First-principles data

Q: What does PET-MAD-S 1.6 (machine-learned potential) give for PtPdTe2Se2 [P3m1, #156]?
A: The energy of formation is -0.39 eV/atom.

Task: estimate the PBE0@PBE result for Ge3Si7 [Cm, #8] (biaxially strained by +1% in the (100) plane).
Answer: calculated smallest direct gap 2.065 eV

Task: estimate the PBEsol result for TaNb2C3 [R32, #155] (under uniaxial strain of +3% in the [0001] direction) (remark: without LO-TO splitting).
Answer: top optical phonon 503 cm-1

Q: What does PBEsol give for M'-yttrium tantalate (biaxially strained by +0.8% in the (001) plane)?
A: The calculated band gap is 4.06 eV.
When YTaO4 (P2/c) is measured, the optical gap is 5.1 eV (at an unstated temperature, from absorption and luminescence, on a powder).

Q: What does r2SCAN give for TiSi3O8 [P3m1, #156] (constrained to the GeSi3O8 lattice)?
A: The calculated smallest direct gap is 5.044 eV.

Task: estimate the PBEsol result for LN (LiNbO3) [C2/m, #12] (under uniaxial strain of +1.6% in the [010] direction) (remark: doubtful).
Answer: mean electron mass 3.54 m_e

Q: What does PBEsol+D3 give for KAuSeO6 [P312, #149]?
A: The energy of formation is -0.64 eV/atom.

Task: estimate the PBE result for TaWCSi [R3m, #160] (constrained to the TaNbCSi lattice).
Answer: mean distance to the nearest neighbour 2.303 Å and mean distance from the W site to its 3 nearest neighbours 2.132 Å